Calculated properties

Task: estimate the r²SCAN result for a (110)-oriented film of ruthenium aluminide (about 8 Å thick).
Answer: calculated E$_{gap}$ 0.0 eV

Q: What does B3LYP+D3(BJ)-ATM give for the (11$\bar{2}$0) facet of InScN$_{2}$ (P3m1) (3.6 Å film)?
A: The calculated E$_{gap}$ is 2.8 eV.

In the lab, NaNbO3 (Pbcm) shows a band gap of 3.48 eV.
Task: estimate the PBE0@PBE result for N-phase sodium niobium oxide.
Answer: calculated E$_{gap}$ 5.3 eV

In the lab, bulk BaSiN2 (Cmce) shows a band gap of 4.1 eV (powder, diffuse reflectance).
Q: What does GGA-PBE give for the (001) facet of BaSiN$_{2}$ (Cmce) (7.7 Å film)?
A: The calculated E$_{gap}$ is 1.6 eV.